MACE-MPA-0+D3(BJ) (machine-learned potential) run on N (No. 194), at 1.5 GPa finished: lowest optical phonon frequency at Γ (imaginary shown as negative) = -34.58 1/cm
LDA run on Zr8Sn3Ge (I4mm) finished: electronic density of states near the Fermi level (within about 0.4 eV) = 0.814 states/eV per atom
r²SCAN run on SnPbSi (No. 156) finished: density = 6.189 g/cc, mean nearest-neighbour (NN) spacing = 2.630 angstrom, a-axis lattice constant = 4.451 angstrom, c-axis length = 11.07 angstrom, avg. NN distance at the Pb site (4 neighbors) = 2.813 angstrom
r²SCAN run on Ca2SnO4 (No. 11), at 4 GPa finished: mean atomic volume = 15 A^3/atom; vs measured: Ca2SnO4 (Pbam) at ambient pressure: volume 13.02 Å³/atom (diffraction)
r²SCAN run on CsSnTe2S (No. 1) finished: static relative permittivity = 15
rev-vdW-DF2 run on Au2ZnAsS4 (No. 121) finished: electronic density of states near the Fermi level (within about 0.2 eV) = 0.399 states/eV per atom
r²SCAN run on Al2In3N5 (Imm2) finished: Voigt–Reuss–Hill shear modulus = 79.50 GPa, modulus of elasticity (Hill average) = 205.6 GPa, Poisson's ratio (Voigt–Reuss–Hill average) = 0.293, calculated Vickers hardness (empirical relation) = 12.00 GPa, longitudinal sound speed in the polycrystalline material = 6.819 km/s
PBEsol run on CuAlSeS (No. 8) finished: heat of formation = -0.6 eV/atom
r²SCAN run on Sc2Ag3 (No. 139), at 2.5 GPa finished: a-axis lattice constant = 3.467 angstrom, c-axis length = 15.54 angstrom, density = 7.356 g/cc, mean nearest-neighbour (NN) spacing = 2.884 angstrom, distance from scandium to the closest atom in its first coordination shell = 2.872 angstrom, d_max from Sc to its first coordination shell = 3.467 angstrom
PBEsol run on GeSi2 (No. 141), -2% uniaxial strain along [100] finished: lowest optical phonon frequency at Γ (imaginary shown as negative) = 89.87 1/cm, average κ_L at 300 K = 55.32 W/(m K), κ_ph(300 K) perpendicular to the c axis = 60.92 W/(m K), mean κ_lat of the monoisotopic crystal at T = 300 K = 63.23 W/(m K)
PET-OMat-S (machine-learned potential) run on β-GaN finished: heat of formation = -0.5 eV/atom; vs measured: GaN (P63mc): formation enthalpy -37.7 kcal/mol (N2 equilibrium pressure)
PET-OMat-S (machine-learned potential) run on β-NiMn, -1.6% uniaxial strain along [110] (remark: without LO-TO splitting) finished: highest phonon wavenumber at q = 0 (without LO–TO splitting) = 247 1/cm
HSE06 run on Mg6CdO7 (No. 139) finished: computed band gap = 3.0 eV
HSE06+D3(BJ) run on Bi2SeSTe (No. 8) finished: mean atomic volume = 28 A^3/atom
WC run on HgZn3SeTeS2 (Pmm2) (remark: doubtful: it includes the strain energy of another functional's geometry) finished: enthalpy of mixing ΔH_mix from the Pmm2 end members HgZn3SeTe3 and HgZn3SeS3 = 19.01 meV per atom
PBEsol run on Y4Au3Li (No. 123), -1.2% biaxial strain in the (001) plane (remark: without LO-TO splitting) finished: highest phonon wavenumber at q = 0 (without LO–TO splitting) = 332 1/cm
HSE06 run on Mo2CuRh (No. 123), on the lattice of Mo2IrRh finished: electronic density of states near the Fermi level (within about 0.2 eV) = 0.666 states/eV per atom, mean Fermi velocity ⟨v_F⟩ = 4.874 10⁵ m/s
PET-MAD-S 1.6 (machine-learned potential) run on BaAu2P4 (No. 70), +1% biaxial strain in the (010) plane (remark: without LO-TO splitting) finished: highest phonon wavenumber at q = 0 (without LO–TO splitting) = 443 1/cm
PET-MAD-S 1.6 (machine-learned potential) run on Ga3BP4 (No. 160) finished: lowest optical phonon frequency at Γ (imaginary shown as negative) = 73.98 1/cm
BEEF-vdW run on LiO8 (Cm), at 3 GPa finished: mean atomic volume = 10 A^3/atom
r²SCAN run on Ga3AlN2P2 (No. 8) finished: harmonic average of the effective mass of holes over crystal directions = 0.394 mₑ
TPSS run on CaMn3O6 (R3) finished: magnetic moment = 0.1 μB/atom
HSE06 run on NbCo2B4 (Immm) finished: lowest optical phonon frequency at Γ (imaginary shown as negative) = 202.1 1/cm
BLYP run on BeZnSi2P4 (No. 82) finished: mean atomic volume = 19 A^3/atom
PBEsol run on CdAlBiTe (R3m) (remark: without LO-TO splitting) finished: highest phonon wavenumber at q = 0 (without LO–TO splitting) = 294 1/cm
r²SCAN+D3(BJ) run on TiZrSnS6 (No. 8) (remark: without LO-TO splitting) finished: highest phonon wavenumber at q = 0 (without LO–TO splitting) = 364 1/cm
r²SCAN run on beta-NaFeO2-type MgSiN2, +2.25% biaxial strain in the (100) plane finished: lowest optical phonon frequency at Γ (imaginary shown as negative) = 217.9 1/cm, average high-frequency dielectric constant = 4.131, directionally averaged long-wavelength refractive index = 2.033
r²SCAN run on Rh5Pb (P2/m) finished: density = 13.22 g/cc, mean nearest-neighbour (NN) spacing = 2.691 angstrom, Pb–neighbour distance averaged over the 12 closest atoms = 2.814 angstrom
AK13 run on Cd2Mg4SOTe4 (No. 5) (remark: doubtful) finished: harmonic average of the effective mass of holes over crystal directions = 0.652 mₑ
HSE06 run on Pt3ZnGa2 (No. 123) finished: mean atomic volume = 15 A^3/atom
GFN1-xTB (tight binding) run on white tin (Sn), +2.4% biaxial strain in the (100) plane, other dimensions held (remark: doubtful) finished: E_strain = -67.77 meV per atom, average in-plane normal stress (+ tensile, − compressive) = -0.899 GPa
LDA (VWN) run on Lu2SbTe (No. 160), on the lattice of Y2SbTe finished: electronic density of states near the Fermi level (within about 0.2 eV) = 0.616 states/eV per atom, mean Fermi velocity ⟨v_F⟩ = 3.406 10⁵ m/s